Simulation summary

We ran SOGGA on AgCu₂MnSe₄ (space group I-42m) (remark: doubtful: it includes the strain energy of another functional's geometry) and found that its ΔHf is -0.11 eV per atom.
When ZrPd3 (P63/mmc) is measured, the formation enthalpy is -338 kJ/mol. When ZrPd₃ (space group I4/mmm) is calculated with SOGGA, the ΔHf is -0.79 eV per atom.
When Lu₄Te₃S₃O (space group C2) is calculated with LDA (remark: doubtful: it includes the strain energy of another functional's geometry), the ΔHf is -1.86 eV per atom.
When CdZn₅Te₆ (space group Cm) is calculated with PET-MAD-S 1.6 (machine-learned potential), the ΔHf is -0.58 eV per atom.
We ran rVV10 on CaMgAu5 (space group I-4m2) (remark: doubtful: it includes the strain energy of another functional's geometry) and found that its ΔHf is -0.55 eV per atom.
We ran rev-vdW-DF2 on Sc₆AgTe₂ (space group P-62m) (remark: doubtful: it includes the strain energy of another functional's geometry) and found that its ΔHf is -0.61 eV per atom.
When ordered ZrS₁.₅Se₀.₅ (space group C2/m) is calculated with r²SCAN+D3(BJ), the ΔHf is -1.80 eV per atom.
When CaPd₁₂ (space group P6/mmm) is calculated with HSE06, the ΔHf is -0.13 eV per atom.